Calculated properties

AsN9 (P21/c) was studied in DFT-r2SCAN, where its shear modulus equals 6 GPa and its Young's modulus equals 14 GPa. Within DFT-r2SCAN, Zr2TiN (Immm) is found to have a density of 5.99 g/cm³, an energy above competing phases of 31 meV/atom, a cohesive energy of 6.25 eV/atom and a states at Fermi level of 0.60 per eV per atom. Within DFT-r2SCAN, V3B4 (Immm) is found to have a volume of 8.4 Å³ per atom. In experiments on V3B4 (Immm), the volume is 8.52 Å³/atom (diffraction). Within DFT-r2SCAN, CaMn4Si2 (P42/mnm) is found to have a bulk modulus of 71 GPa. ordered InSe0.75S0.25 (P63/mmc) was studied in r2SCAN+rVV10, where its theoretical band gap equals 0.96 eV. Ag2CdGeSe3S (Cm) was studied in HSE06+D3, where its theoretical band gap equals 1.12 eV. HfGe2 (hafnium digermanide) (Cmcm) was studied in DFT-r2SCAN, where its density equals 10.08 g/cm³, its energy above competing phases equals -22 meV/atom, its cohesive energy equals 5.21 eV/atom and its states at Fermi level equals 0.26 per eV per atom. Within DFT-r2SCAN, Ag2CdSiSeS3 (P1) is found to have a shear modulus of 15 GPa and a Young's modulus of 41 GPa. The (0 1 0) surface plane of La2GaN3 (C2/c) was studied in DFT-r2SCAN, where its surface energy equals 1.07 J/m². NiRhSi2 (Pmc21) was studied in DFT-r2SCAN, where its density equals 7.03 g/cm³, its energy above competing phases equals 0 meV/atom, its cohesive energy equals 5.52 eV/atom and its states at Fermi level equals 0.27 per eV per atom. Within DFT-r2SCAN, triclinic disilver dimolybdate is found to have a depth of the self-trapped electron's level of 0.80 eV and an electron self-trapping energy of 0.28 eV. Within DFT-r2SCAN, ZrTaAs (I4/mmm) is found to have a magnetic moment of 0.00 μB per atom. Sc3Te2S2 (C2/m) was studied in r2SCAN+rVV10, where its volume equals 23.5 Å³ per atom. Within DFT-HSE06, BaZnSiO4 (barium zinc orthosilicate) (P63) is found to have a theoretical band gap of 5.45 eV. Within DFT-r2SCAN, RbLiCeO3 (Cmcm) is found to have a bulk modulus of 59 GPa. Ba3Hf2O7 (I4/mmm) was studied in an optimally tuned hybrid (PBE-based), where its tuned share of exact exchange at short range equals 24.8 % and its spread of the Wannier function that it's tuned on equals 1.73 Å². Within DFT-r2SCAN, Cd2UO5 (C2/c) is found to have a bulk modulus of 113 GPa. Within r2SCAN+U, NiHfF6 (R-3) is found to have an elongation of the equilibrium shape of 1.07, a flatness of the equilibrium shape of 1, a mean surface energy of the equilibrium shape of 0.46 J/m², a formation energy of a 5 nm particle of -3.349 eV per atom and a sphericity of the equilibrium shape of 0.81. SmZnTl (P63/mmc) was studied in DFT-r2SCAN, where its density equals 9.75 g/cm³, its energy above competing phases equals 48 meV/atom and its states at Fermi level equals 0.43 per eV per atom. Within r2SCAN+rVV10, AlS (R-3m) is found to have a depth of the self-trapped hole's level of 0.83 eV and a hole self-trapping energy of 0.15 eV. K2Nb3Se6 (Amm2) was studied in DFT-r2SCAN, where its volume equals 24.6 Å³ per atom. Within DFT-r2SCAN, Sr3IrO6 (P21/c) is found to have a shear modulus of 48 GPa and a Young's modulus of 126 GPa. Within DFT-r2SCAN, the (1 1 0) surface plane of Heusler Co2MnGa (Fm-3m) (slab: large) is found to have an adsorption energy of N by r2SCAN of -1.14 eV, an adsorption energy of O by r2SCAN of -0.92 eV and an adsorption energy of N less that of O by r2SCAN of -0.225 eV. Within r2SCAN+rVV10, CuAu-ordered GaAs0.5P0.5 is found to have a volume of 21.2 Å³ per atom. Within DFT-r2SCAN, the (1 3 0) surface plane of Ti3GeC (Cmcm) is found to have a surface energy of 1.90 J/m². Within a fit to the RPA's screening (on r2SCAN's bands), Mg2Sn2AsP3 (C2) is found to have an inverse range of the screening of 1.16 Å⁻¹. Within DFT-r2SCAN, CuGeAsTe (Pmn21) (elements: metals) is found to have an energy of the cheapest swap of two unlike atoms of 0.68 eV. zinc-blende AlAs (F-43m) was studied in r2SCANh, where its theoretical band gap equals 2.26 eV. Measurements on AlAs (F-43m) find a band gap of 2.16 eV (298 K). Within RPBE, Ti6GaSi (P-6m2) (remark: −3.58 eV on another face) is found to have an adsorption energy of N by RPBE of -2.55 eV. Within DFT-r2SCAN, InSiS3 (P-31m) is found to have a volume of 22.9 Å³ per atom. Within DFT-r2SCAN, Zr4CN3 (R-3m) is found to have an elongation of the equilibrium shape of 1, a flatness of the equilibrium shape of 1.004, a share of the equilibrium shape on its main form of face of 96 %, a mean surface energy of the equilibrium shape of 1.63 J/m², a formation energy of a 5 nm particle of -1.545 eV per atom and a sphericity of the equilibrium shape of 0.81. MgCd2ZnTe4 (I-42m) (spin-restricted) was studied in r2SCAN+rVV10, where its density equals 5.25 g/cm³ and its cohesive energy equals 2.66 eV/atom.